YI (space group P-3m1)
functional: r²SCAN
calculated energy gap: 0.0 eV

MnFeCo6 (space group Fm-3m)
functional: PET-OMat-S (machine-learned potential)
remark: without LO-TO splitting
top zone-centre optical mode: 282 1/cm

CaTi2GeO6 (space group Fm-3m), at 9 GPa
functional: CHGNet 0.3.0 (machine-learned potential)
atomic volume: 11 Å³ per atom

Pb2SnS2Te (space group Imm2)
functional: PET-OMat-S (machine-learned potential)
lowest q = 0 optical phonon frequency ν_opt (minus sign if imaginary): -110.3 1/cm

Pb2SeS (space group P4/mmm), [001] axis strained uniaxially by +1.6%
functional: CHGNet 0.3.0 (machine-learned potential)
atomic volume: 29 Å³ per atom

Sn2SSe (space group R-3m), at the lattice parameters of Ge2SSe
functional: r²SCAN
calculated minimum direct band gap: 0.337 eV

AgCuNiSn (space group F-43m)
functional: GGA-PBEsol
formation enthalpy: 0.0 eV/atom

RuCuAl2 (space group P4/mmm)
functional: PET-OMat-S (machine-learned potential)
remark: without LO-TO splitting
top zone-centre optical mode: 412 1/cm

Ni (space group I4/mmm), P = 2 GPa
functional: WC
mean density of states in a window of roughly ±0.2 eV centred on EF: 1.323 states/eV per atom
average Fermi velocity: 3.385 10⁵ m/s
spin polarisation near the Fermi level: -60.22 %
largest local spin magnetic moment μ_spin: 0.604 μ_B
experiment: Ni (Fm-3m) at ambient pressure: ordered moment 0.62 μB (for Ni, neutron scattering)

In4GaAlP6 (space group Cm), sheared by +1.12% between the [001] and [010] axes
functional: PET-OMAD-S (machine-learned potential)
strain energy: 0.209 meV/atom
shearing stress (τ): 0.247 GPa

BaPbSi2O6 (space group Amm2)
functional: SCAN
me*: 0.50 m_0

ZnGeCSe (space group I212121), +1.5% biaxial strain in the (100) plane
functional: SevenNet-l3i5 (machine-learned potential)
atomic volume: 18 Å³ per atom